When molybdenum monophosphide (space group I41md, tetragonal) (constrained to the TaP lattice) is calculated with PBE, the density of states within about 0.2 eV of the Fermi level is 0.662 states/eV per atom and the mean Fermi velocity is 3.725 10⁵ m/s. We ran GW (G0W0 from PBE) on ScCu2GaO4 (space group P-3m1, trigonal) and found that its computed band gap is 2.0 eV. When BaMnSb2 (space group I4/mmm) is calculated with SevenNet-l3i5 (machine-learned potential) (remark: not the ground state), the volume is 31 Å³ per atom. Measurements on it find a volume of 31.22 Å³/atom (diffraction). We ran PET-OMat-S (machine-learned potential) on Hf5ZrCN5 (space group Cm, monoclinic) and found that its lowest optical phonon at the zone centre (negative if imaginary) is 97.83 cm⁻¹. We ran SevenNet-l3i5+D3(BJ) (machine-learned potential) on YSc2In2N5 (space group R3m) (-0.75% uniaxial strain along [1-100]) and found that its volume is 12 Å³ per atom. We ran MEAM (force field) on Co2Al5 (space group P63/mmc, hexagonal) (+0.8% (0001) biaxial strain) and found that its volume is 14 Å³ per atom. Measurements on unstrained Co2Al5 (P63/mmc) find a volume of 13.67 Å³/atom (diffraction). When Ga4AlAs5 (space group Imm2, orthorhombic) is calculated with revPBE+D3(BJ) (remark: doubtful: it includes the strain energy of another functional's geometry), the formation energy is -0.3 eV per atom. We ran PBEsol on yttrium orthoniobate (space group Cmmm, orthorhombic) and found that its lowest optical phonon at the zone centre (negative if imaginary) is -179.7 cm⁻¹. We ran PBEsol on PtCd2 (space group Fm-3m, cubic) (remark: doubtful) and found that its density is 11.08 g/cm³. We ran PBE on a free-standing 2D crystal of SnPbSSe (biaxial strain ε_∥ = +0.75%) and found that its computed band gap is 1.0 eV. We ran GFN1-xTB (tight binding) on 2H-tungsten(IV) selenide (-1% (0001) biaxial strain) and found that its lowest optical phonon at the zone centre (negative if imaginary) is 24.08 cm⁻¹. When Ga4TeSe3 (space group P-3m1) (P-3m1 order with 0% unlike pairs) is calculated with LDA, the formation energy is -0.5 eV per atom. We ran MACE-MPA-0 (machine-learned potential) on ScBSb2 (space group P3m1, trigonal) (remark: doubtful: it relaxed to a cell whose proportions differ from the given one's by over 8%) and found that its elastic constant C11 is 93.79 GPa, its elastic constant C12 is 44.08 GPa, its elastic constant C13 is 46.98 GPa, its elastic constant C33 is 148.2 GPa and its elastic constant C44 is -7.95 GPa. We ran r2SCAN on HgZn3S2Se2 (space group Cm, monoclinic) (ε_[100] = +0.75%, uniaxial) and found that its lattice constant a is 27.24 Å, its lattice constant b is 3.965 Å, its lattice constant c is 6.959 Å, its density is 5.662 g/cm³, its mean distance to the nearest neighbour is 2.401 Å and its shortest distance from Hg to its first shell of neighbours is 2.519 Å. When Sc4InN5 (space group I4/m, tetragonal) (-1% (001) biaxial strain) is calculated with r2SCAN, the lattice constant a is 7.116 Å, the lattice constant c is 4.566 Å, the density is 5.239 g/cm³, the mean distance to the nearest neighbour is 2.200 Å, the shortest distance from N to its first shell of neighbours is 2.184 Å and the longest distance from N to its first shell of neighbours is 2.318 Å. We ran r2SCAN on HfSi (space group Pnma) (on the lattice of TiSi) and found that its density of states within about 0.2 eV of the Fermi level is 0.174 states/eV per atom. We ran r2SCAN on rhombohedral bismuth iron oxide (space group R3c, rhombohedral) (remark: doubtful) and found that its hole mass (harmonic mean over directions) is 1.426 m_e. We ran MACE-MPA-0 (machine-learned potential) on ZrWC2 (space group Pmm2, orthorhombic) (ε_[001] = -3%, uniaxial) and found that its energy relative to the unstrained cell is 12.97 meV/atom and its uniaxial stress, positive in tension is -12.01 GPa. We ran PBE+D3(BJ) on TiSnS3Te (space group P3m1, trigonal) (-0.5% (0001) biaxial strain) (remark: doubtful) and found that its density of states within about 0.2 eV of the Fermi level is 0.205 states/eV per atom. When MgScGaO4 (space group R3m, rhombohedral) is calculated with WC (remark: doubtful), the hole mass (harmonic mean over directions) is 1.479 m_e. We ran PBEsol on Pb2ZrRuO6 (space group I4mm) and found that its volume is 13 Å³ per atom. When Au2BiAsO8 (space group C2, monoclinic) is calculated with PW91, the computed band gap is 1.1 eV. We ran r²SCAN+D3(BJ)-ATM on MoNbS2Se2 (space group P3m1, trigonal) (remark: doubtful: it includes the strain energy of another functional's geometry) and found that its formation energy is -1.0 eV per atom. When MgCdZn2O4 (space group P3m1, trigonal) is calculated with SevenNet-0 (machine-learned potential), the volume is 13 Å³ per atom.